{"compound": "LaMnSbO6", "space_group": "P312", "system": "-1% biaxial strain in the (0001) plane", "method": "mBEEF", "maximum local spin moment [μB]": 2.786}
{"compound": "Ce2Li2O2STe", "space_group": "No. 74", "method": "GGA-PBEsol", "maximum local spin moment [μB]": 0.918}
{"compound": "Al4Co2Ir3", "space_group": "No. 47", "system": "spins 120° spiral", "method": "AM05", "maximum local spin moment [μB]": 1.739}
{"compound": "CuPdS6Sn2", "space_group": "No. 8", "method": "r2SCAN+rVV10", "maximum local spin moment [μB]": 0.359}
{"compound": "Br2Cr2OS", "space_group": "No. 59", "method": "PBE0", "maximum local spin moment [μB]": 2.794}
{"compound": "FeMoO6Sr2", "space_group": "No. 123", "system": "P4/mmm order with 33% unlike pairs", "method": "HSE", "maximum local spin moment [μB]": 4.196}
{"compound": "CrNiF6", "space_group": "R-3", "method": "PBEsol+SOC", "maximum local spin moment [μB]": 1.879, "largest single-atom μ_orb (magnitude) [μB]": 0.169}
{"compound": "CuMg4O5", "space_group": "No. 87", "method": "HSE", "maximum local spin moment [μB]": 0.771}
{"compound": "BaCoO6Ru", "space_group": "No. 162", "method": "HSE", "maximum local spin moment [μB]": 1.386}
{"compound": "CsUCuSe3", "space_group": "Cmcm", "method": "r²SCAN", "maximum local spin moment [μB]": 2.112}
{"compound": "Mn4Sb3Sn", "space_group": "No. 187", "system": "spins 120° spiral", "method": "DFT-LDA", "maximum local spin moment [μB]": 2.139}
{"compound": "CsF6KRh", "space_group": "No. 156", "system": "+3% shear strain between [0001] and [1-100]", "method": "r²SCAN", "maximum local spin moment [μB]": 0.749, "strain energy [meV atom⁻¹]": 0.542, "tangential stress [GPa]": 0.362}
{"compound": "CrO2V", "space_group": "No. 166", "system": "spins 120° spiral", "method": "WC", "maximum local spin moment [μB]": 2.344, "magnetic energy difference ΔE vs. the FM-start calculation [meV per Cr atom]": -247.6}
{"compound": "CdMnS2", "space_group": "No. 8", "method": "HSE", "maximum local spin moment [μB]": 4.408}
{"compound": "AlCo3RuTi3", "space_group": "No. 20", "method": "DFT-LDA", "remark": "doubtful: the smearing may have much effect on the result", "maximum local spin moment [μB]": 0.001}
{"compound": "Rh5Co", "space_group": "P4/mmm", "method": "r²SCAN", "remark": "doubtful: a reported test of magnetic order or of stability may not show what is said of it", "maximum local spin moment [μB]": 2.109}
{"compound": "MnS6Y2Zr", "space_group": "No. 146", "system": "+1.6% biaxial strain in the (10-10) plane, other dimensions held", "method": "HSE", "maximum local spin moment [μB]": 4.533, "strain energy [meV atom⁻¹]": 5.309, "average in-plane stress (σxx + σyy)/2 (tensile > 0) [GPa]": 2.351}
{"compound": "F6InMo", "space_group": "No. 225", "method": "TASK", "maximum local spin moment [μB]": 2.725}
{"compound": "PbBi3Fe3TiO12", "space_group": "R3", "method": "GGA-PBEsol", "maximum local spin moment [μB]": 3.624}
{"compound": "Cu2CoCrO4", "space_group": "P-3m1", "system": "spins up-up-down", "method": "GGA-PBEsol", "maximum local spin moment [μB]": 2.772, "magnetic energy difference ΔE vs. the FM-start calculation [meV per Cr atom]": -0.140}
{"compound": "CuO6V2", "space_group": "No. 2", "system": "-1.6% biaxial strain in the (001) plane", "lab value": "unstrained CuO6V2 (triclinic, P-1): ordered moment = 0.72 μB (for Cu, 0 K, powder neutron diffraction with NMR extrapolation)", "method": "HSE", "maximum local spin moment [μB]": 0.768, "strain energy [meV atom⁻¹]": 2.448, "average in-plane stress (σxx + σyy)/2 (tensile > 0) [GPa]": -1.820}
{"compound": "Ca2Co2N3", "space_group": "No. 12", "system": "at 20 GPa", "method": "HSE", "remark": "doubtful: a missing or small moment may come from starting with too little spin, or none", "maximum local spin moment [μB]": 0.000}
{"compound": "Cl6CrInSn", "space_group": "No. 143", "system": "+1.5% shear strain between [1-100] and [11-20]", "method": "HSE", "maximum local spin moment [μB]": 2.840}
{"compound": "Cl6NiSn", "space_group": "No. 148", "method": "r²SCAN", "maximum local spin moment [μB]": 1.579}
{"compound": "Ca2CrVO6", "space_group": "C2/m", "method": "r²SCAN", "maximum local spin moment [μB]": 2.636}
{"compound": "CuZn2P2O8", "space_group": "P-1", "method": "GAM", "maximum local spin moment [μB]": 0.573}
{"compound": "CoAg6Al", "space_group": "P4/mmm", "system": "on the lattice of CoPt6Al", "method": "GGA-PBEsol", "maximum local spin moment [μB]": 1.400}
{"compound": "BaCu3O4", "space_group": "No. 65", "system": "-0.75% uniaxial strain along [100]", "method": "GGA-PBEsol", "remark": "doubtful", "maximum local spin moment [μB]": 0.181, "strain energy [meV atom⁻¹]": 0.530}
{"compound": "weberite-type Gd3NbO7", "space_group": "No. 20", "system": "at 15 GPa", "method": "r²SCAN", "maximum local spin moment [μB]": 6.742}
{"compound": "LaMn2NSn2", "space_group": "No. 65", "system": "on the lattice of LaMn2Ge2N", "method": "GGA-PBEsol", "maximum local spin moment [μB]": 1.871}
{"compound": "MnReIr8", "space_group": "P4/m", "system": "spins parallel", "method": "BLYP", "maximum local spin moment [μB]": 3.074}
{"compound": "TeV", "space_group": "No. 63", "method": "GGA-PBEsol", "maximum local spin moment [μB]": 1.856}